Cr6IrRh [Pm-3], (001) biaxial strain, ε_∥ = +2%, ε_⊥ = 0 by r2SCAN => average nearest-neighbour interatomic distance 2.370 Å, minimum first-shell distance around Ir 2.586 Å, maximum first-shell bond length around iridium 2.608 Å
LaSnSbO6 [P312] by HSE12 => theoretical band-gap energy 5.6 eV
WNb2Ge2Si4 [C2/m], +3% uniaxial strain along [001] by WC => density of electronic states g(E) within roughly 0.2 eV on either side of the Fermi level 0.281 states/eV per atom
ScV2B6 [P6/mmm], P6/mmm chemical order, 42% hetero-pairs by HSE06 (remark: doubtful: it includes the strain energy of another functional's geometry) => heat of formation -0.9 eV/atom
Sr2ZrPt3Sb4 [P-4m2] by r2SCAN+rVV10 => density of electronic states g(E) within roughly 0.2 eV on either side of the Fermi level 0.425 states/eV per atom
A-site-ordered perovskite SrCu3Sn4O12 by MACE-MPA-0 (machine-learned potential) => volume per atom 12 A^3/atom
Al2B4As3PSb2 [Cm], +3% uniaxial strain along [010], other dimensions held by HSE06 => electron effective mass 0.17 m₀
KNa4Br5 [Immm] by PET-OMat-S (machine-learned potential) => volume per atom 30 A^3/atom
K2MgCl2I2 [I4/mmm], under an applied pressure of 1 GPa by optB88-vdW => theoretical smallest valence-to-conduction band gap at the same k-point 3.662 eV
VW3C2N2 [P3m1] by PET-OMat-S (machine-learned potential) => B_0 354 GPa
Sc2FeIr [P4/mmm] by MACE-MPA-0 (machine-learned potential) => B_0 123 GPa
Ca3Cu2Cd2P4 [P-3m1] by PBEsol => B_0 72 GPa
TaPtSi [Pnma], biaxially strained by -0.75% in the (001) plane by HSE06 => density of electronic states g(E) within roughly 0.4 eV on either side of the Fermi level 0.398 states/eV per atom, energy relative to the unstrained structure 1.785 meV per atom, mean in-plane stress σ_∥ (positive = tensile) -2.574 GPa
RhSn [P213], at 3 GPa by r2SCAN => theoretical band-gap energy 0.0 eV
LaYBiO2 [P4/mmm] by PBEsol => heat of formation -2.8 eV/atom
ScTe [P63/mmc], +1.5% biaxial strain in the (10-10) plane by r2SCAN => volume per atom 26 A^3/atom [lab value: unstrained ScTe (P63/mmc): volume 24.71 Å³/atom (293 K, diffraction)]
Nb2WMoSe8 [Pmm2], uniaxial strain ε = +2.25% along [100] by rev-vdW-DF2 => theoretical band-gap energy 0.0 eV
GaAsO4 [P21/c] by vdW-DF-cx => electron effective mass 0.24 m₀
Nb2Mn3Au [P63/mmc] by PBEsol => cell length a 4.810 Å, cell parameter along the c axis 8.247 Å, density 11.01 g/cm^3, average nearest-neighbour interatomic distance 2.463 Å
Fe3CoPd4 [C2/m] by r2SCAN => density of electronic states g(E) within roughly 0.2 eV on either side of the Fermi level 0.486 states/eV per atom, spin polarization around the Fermi energy -47.30 %, highest spin magnetic moment among all atomic sites 3.233 μ_B
C10H8BF2N2 [P-1] by PET-MAD-S 1.6+D3(BJ) (machine-learned potential) => lowest optical phonon frequency at Γ (imaginary shown as negative) 34.50 1/cm
TiPdCuIn [F-43m] by r2SCAN => cell length a 6.318 Å, density 8.763 g/cm^3, average nearest-neighbour interatomic distance 2.736 Å
RbLuS2 [P63/mmc] by HSE06 => theoretical band-gap energy 3.4 eV [lab value: RbLuS2 (R-3m): optical gap 4.0 eV (at room temperature, from photoluminescence excitation spectra, on an Eu-doped single crystal)]
Cs2ReF6 [P-3m1] by PBEsol => Voigt–Reuss–Hill shear modulus 11.11 GPa, Hill-averaged Young's modulus 28.85 GPa, single-crystal elastic constant C11 43.67 GPa, single-crystal elastic constant C12 18.35 GPa, single-crystal elastic constant C13 15.79 GPa, single-crystal elastic constant C33 31.33 GPa